Simulation summary

monoclinic Li2 Rb2 S4 Zr1 (#3), ordered, space group C222, 100% unlike pairs by DFT-PBEsol → average volume per atom 26.2 Å3/atom
rhombohedral B6 La1 Pt12 (#166) by DFT-PBEsol → bulk modulus 163 GPa
orthorhombic Co1 Fe2 Pt3 (#65), at 20 GPa by DFT-PBEsol → average DOS within approximately ±0.4 eV of the Fermi level 0.961 states/eV per atom, near-E_F spin polarization -29.61 %, maximum atom-resolved spin moment 2.818 Bohr magnetons
cubic Cs2 H6 Pd1 (#225) by DFT-PBEsol → conduction-band effective mass 1.03 m_e
monoclinic CH8AsN3O4 (#14) by r2SCAN+D3(BJ) → average volume per atom 9.1 Å3/atom [measured: volume 9.58 Å³/atom (295 K, diffraction)]
orthorhombic ordered In0.6Ga0.4As0.2Sb0.8 (#44) by DFT-HSE06 → calculated direct band gap 0.186 eV
ScInO3 (Pmn21), on the lattice of YScO3 by DFT-HSE06 → calculated direct band gap 3.574 eV
tetragonal Pt1 S4 Sn1 (#115) by DFT-PBEsol → average volume per atom 21.6 Å3/atom